* TaNbN2 in P-6m2, +3% biaxial strain in the (11-20) plane, other dimensions held: PET-MAD-S 1.6 (machine-learned potential) energy relative to the unstrained cell 33.11 meV/atom, mean in-plane stress, positive in tension 16.25 GPa
* α-Ge3N4: PET-MAD-S 1.6 (machine-learned potential) energy of formation -0.2 eV per atom [expt.: Ge3N4 (phase not stated): formation enthalpy -15.7 kcal/mol (298 K)]
* rhombohedral NiSe in R-3m: GGA-PBEsol net moment 0.0 μB per atom
* RuCoNi in P3m1, +1% biaxial strain in the (0001) plane: GGA-PBEsol volume 12 Å³ per atom
* cuprite Cu2O: HSE calculated band gap 2.0 eV [expt.: band gap 2.17 eV (0 K)]
* monoclinic V4NaO8 in C2/m: r²SCAN largest spin moment on one atom 1.650 μB
* orthorhombic Al2KRbCl8 in Cmmm: SevenNet-0 (machine-learned potential) energy of formation -1.7 eV per atom
* orthorhombic VTi3O8 in Cmmm: MACE-MPA-0 (machine-learned potential) volume 11 Å³ per atom
* orthorhombic Sc2AlN3 in Immm: GGA-PBE (remark: doubtful: it includes the strain energy of another functional's geometry) energy of formation -1.6 eV per atom
* orthorhombic WVTi in Imma, at the lattice parameters of ZrVW: revPBE calculated band gap 0.0 eV
* Fe4Co3 in R3: SevenNet-l3i5 (machine-learned potential) shear modulus (Hill average) 65.10 GPa, Young's modulus (Hill average) 180.2 GPa, elastic constant C11 390.7 GPa, elastic constant C12 210.4 GPa, elastic constant C13 174.6 GPa, elastic constant C33 436.4 GPa
* rhombohedral CsO3Cl in R3m, +1.5% isotropic strain within the (11-20) plane: DFT-LDA calculated smallest direct gap 5.229 eV
* δ′-NbN in P63/mmc, +3% uniaxial strain along [0001]: r²SCAN volume 11 Å³ per atom [expt.: unstrained NbN (P63/mmc): volume 10.55 Å³/atom (diffraction)]
* hexagonal MoWSe4 in P-6m2: r²SCAN+rVV10 volume 21 Å³ per atom
* monoclinic InScYN3 in C2/m, under 16 GPa pressure: r²SCAN calculated band gap 1.5 eV
* NaAgB2Te4 in I422: PET-OMat-S (machine-learned potential) volume 24 Å³ per atom